First-principles data

crystal; space group; method; remark; result; expt.
alpha-thorium dicarbide; C2/c, no. 15; revTPSS; -; "cell parameter a 6.722 Å; lattice constant b 4.238 Å; c 6.675 Å; unit cell parameter beta 103.84 °"; a = 6.691, b = 4.231, c = 6.744 Å (monoclinic C2/c, powder, on the paper's own axes)
Cu4O3; I41/amd; rVV10; -; computed smallest direct gap 0.30 eV; Cu4O3 (paramelaconite, I41/amd): smallest direct gap = 1.37 eV (film, 300 K, UV-Vis-NIR transmission and reflectance)
chalcopyrite copper gallium telluride; -; HSEsol; -; computed electronic band gap 1.4 eV; band gap = 1.23 eV (chalcopyrite)
pyrochlore La2Hf2O7; Fd-3m; B3LYP; -; heat of formation -3.9 eV atom⁻¹; -
O20P5Rb3Ti3; Pca2_1, no. 29; optB86b-vdW; -; mean atomic volume 14 Å³/atom; -
rocksalt germanium telluride; -; r2SCANh; -; computed smallest direct gap 0.41 eV; -
EuGeKS4; P2_1, no. 4; optB88-vdW; -; heat of formation -1.2 eV atom⁻¹; -
iron(II) oxide; Fm-3m, no. 225; r2SCAN+D4; -; mean atomic volume 10 Å³/atom; volume = 10.12 Å³/atom (298 K, diffraction)
iron oxychloride; Pmmn, no. 59; PBE+D3, under hydrostatic pressure; D3 may have made this false; bulk modulus K 23 GPa; bulk modulus = 45 GPa (FeOCl type, 6 K, XRD equation of state)
type-IX clathrate Ba6Ge25; -; HSE06+D3; -; heat of formation -0.3 eV atom⁻¹; -
rocksalt gadolinium nitride; -; vdW-DF3-opt2; -; mean atomic volume 15 Å³/atom; volume = 15.62 Å³/atom (diffraction)
ZrAu2; I4/mmm; vdW-DF3-opt2; -; "cell parameter a 3.567 Å; c 8.790 Å"; a = 3.544, c = 8.732 Å (MoSi2 type)
gillespite I (BaFeO10Si4); -; optB88-vdW; -; "C33 95.7 GPa; C44 19.7 GPa; C66 41.2 GPa"; -
tantalum nickel sulfide; Cmcm, no. 63; HSE06; -; heat of formation -1.1 eV atom⁻¹; -
cubic Laves phase Co2Ta; -; r2SCAN+rVV10; -; cell parameter a 6.733 Å; a = 6.761 Å (C15, 298 K)
Ba2CuO6Te; C2/m, no. 12; LAK; -; "cell parameter a 10.440 Å; lattice constant b 5.766 Å; c 10.217 Å; unit cell parameter beta 107.58 °"; -